Simulation summary

At the r2SCAN+rVV10 level, NaBaP7 in No. 11 shows a V/N of 25.4 Å³ per atom.
According to r2SCAN, a (1 1 -1)-oriented baddeleyite-type NbON surface in No. 14 has an E_vac − E_VBM of 6.53 eV.
According to r2SCAN+rVV10, TlBi(AsO4)2 in No. 5 has a formation energy from the elements of -1.31 eV/atom.
According to r2SCAN+rVV10, CdTh(AsO4)2 in No. 119 has a m*_DOS,e of 0.41 m₀, an effective electron mass mn* in the direction of lowest mass of 0.37 m₀, a largest principal value of the conduction-band effective mass tensor of 0.44 m₀, an energy of the next band above the CBM at the same k-point, relative to the CBM of 2.21 eV, a DOS effective mass md* for holes of 10.23 m₀ and a mh* along the lightest direction of 3.08 m₀.
At the r2SCAN level, LaY2Cu4 in No. 71 shows a theoretical band-gap energy of 0.00 eV.
As measured, ZrCu2Zn (Fm-3m) has a volume of 14.75 Å³/atom (diffraction). According to r2SCAN+rVV10, ZrCu2Zn in No. 225 has a V/N of 14.4 Å³ per atom.
According to r2SCAN+rVV10, BaAg4S3 in No. 167 has a formation energy from the elements of -0.65 eV/atom.
According to r2SCAN, LiCo2Si2 in No. 139 has a magnetic moment of 0.00 μB per atom.
At the r2SCAN level, MgCN2 in No. 166 shows a theoretical minimum direct band gap of 5.19 eV.
According to r2SCAN, CuGa in No. 164 has a formation energy from the elements of -0.02 eV/atom.
At the r2SCAN level, Mg2Mo3O8 in No. 160 shows a formation energy from the elements of -2.34 eV/atom.
According to drift-diffusion with the PBEsol/HSE06 barrier, the HfN/2.6 nm HfO2/0.5 nm SiO2 gate stack whose O layer contains 2 C and 1 N and whose second atomic layer contains 2 vacancy site(s) has a gate-source threshold voltage of -0.123 V.
At the VASP (PBEsol with hybrid band edges) level, Ge:Ga (N_Ga = 10^20.25 cm⁻³, T_growth = 700 °C) shows a log10 hole carrier concentration (cm-3) of 20.25, a log₁₀ of the solute saturation concentration in cm⁻³ of 20.49 and a supersaturation Δμ of -0.160 eV.
According to HSE06, Cs2CuAuS2 in No. 12 has a theoretical band-gap energy of 2.64 eV.
At the r2SCAN level, BaLaGaO4 in No. 19 shows a density of 6.33 g cm⁻³, a formation energy with respect to competing phases of -19 meV atom⁻¹ and an E_coh of 5.87 eV/atom.
At the r2SCAN+rVV10 level, double perovskite Ba2InNbO6 shows a density of 6.77 g cm⁻³, a formation energy with respect to competing phases of -68 meV atom⁻¹ and an E_coh of 6.08 eV/atom.
At the r2SCAN level, CsPb4LaF12 in No. 5 shows a magnetic moment of 0.00 μB per atom.
According to r2SCAN, ScRuSi in Pnma has a V/N of 15.9 Å³ per atom.
At the the learned potential PET-MAD, at its own relaxed structure and not DFT's level, Ba2ThC6 in No. 15 shows a volume V after geometry optimisation with a machine-learned force field of 19.80 Å³ per atom, a MLIP formation energy (MLIP-relaxed structures) of -0.202 eV/atom and a ML-potential decomposition energy (negative if stable, all structures relaxed with the same potential) of 15 meV atom⁻¹.
According to HSE06, La2LuScO6 in No. 146 has a theoretical band-gap energy of 5.52 eV.
According to r2SCAN+rVV10, Si(BO3)Cl in P21 has a formation energy from the elements of -2.49 eV/atom.
According to VASP (PBEsol with hybrid band edges), Si with 20% Ge, doped with 10^19.5 cm⁻³ Ga, grown at 600 °C has a log10 hole carrier concentration (cm-3) of 19.50, a log10 of the compensating charge concentration in cm⁻³ of 14.19 and a supersaturation Δμ of 0.181 eV.
In experiments on BaHgO2 (P6322), the volume is 20.59 Å³/atom (diffraction). At the r2SCAN level, BaHgO2 in No. 166 shows a V/N of 23.9 Å³ per atom.
At the r2SCAN+rVV10 level, a (0 1 0)-oriented LiRaPt2Al2 surface in No. 65 (alternative termination) shows a surface energy per unit area of 0.83 J m⁻².
According to r2SCAN, Ca4Al3Si3 in P-3m1 has a magnetic moment of 0.00 μB per atom.
At the r2SCAN level, half-Heusler YNiBi shows a V/N of 22.4 Å³ per atom.
According to PBE, a (1 1 0)-oriented BaIrP surface in No. 198 has a work function of 1.99 eV.
According to r2SCAN, Ra2WO5 in No. 62 has a weighted surface energy γ̄ (Wulff shape) of 0.54 J m⁻², a fractional area of the dominant set of symmetry-equivalent faces on the Wulff polyhedron of 42 %, a Wulff shape flatness of 1.18, a Wulff shape elongation of 1.7, an ECS sphericity of 0.86 and an E_form (5 nm NP) of -2.784 eV/atom.
At the VASP (LDA) level, Tl knocked out of InSb at +1% strain shows a threshold electron energy for displacement of 399 keV, a Frenkel pair energy of 2.40 eV, an activation barrier for pair recombination of 0.560 eV and a pair relaxation volume of -18.6 Å3.
At the DFT code (r2SCAN) level, GaP–GaAs mixed crystal with 33% GaAs and Be impurities at a density of 10^17.5 cm⁻³ (growth conditions: 900 °C, anion share 0.4) (remark: an upper limit) shows a log10 of the compensating charge concentration in cm⁻³ of 12.
According to our DFT code (PBEsol), Si: silicon with 1 B and 1 F added, and 3 Si removed, in charge state −1, structure 2e35a1 has an E − E_start of -0.28 eV.
At the r2SCAN level, a (0 0 1)-oriented BaIrGa surface in No. 129 shows a work function of 1.92 eV.